First-principles data

We ran PBEsol on LaScAs2 (P4/mmm) and found that its density of states within about 0.4 eV of the Fermi level is 0.182 states/eV per atom, its shear modulus (Hill average) is 45.34 GPa, its Young's modulus (Hill average) is 113.4 GPa, its highest zone-centre vibration of the computed cell is 221.3 cm⁻¹, its energy of mixing from ScAs and LaAs in the Fm-3m structure is 161.9 meV/atom and its Poisson's ratio (Hill average) is 0.251.
Measurements on ScAl3 (Pm-3m) find a shear modulus of 68 GPa and a Young's modulus of 166 GPa (295 K). We ran PW91 on L12 ScAl3 (Pm-3m) and found that its density of states within about 0.2 eV of the Fermi level is 0.329 states/eV per atom, its shear modulus (Hill average) is 65.94 GPa, its Young's modulus (Hill average) is 157.2 GPa, its elastic constant C11 is 172.6 GPa, its elastic constant C12 is 41.42 GPa and its elastic constant C44 is 66.16 GPa.
When YGaN2 (P-4m2) is calculated with PET-OMat-S+D3(BJ) (machine-learned potential), the elastic constant C44 is 20.87 GPa, the Poisson's ratio (Hill average) is 0.382, the longitudinal speed of sound in a polycrystal is 5.759 km/s, the transverse speed of sound in a polycrystal is 2.513 km/s and the elastic Debye temperature is 345.6 K.
When SrTe (Fm-3m) is measured, the smallest direct gap is 3.6 eV (optical spectroscopy). We ran GW (G₀W₀@PBE) on rock-salt SrTe (Fm-3m) and found that its theoretical band gap is 2.8 eV.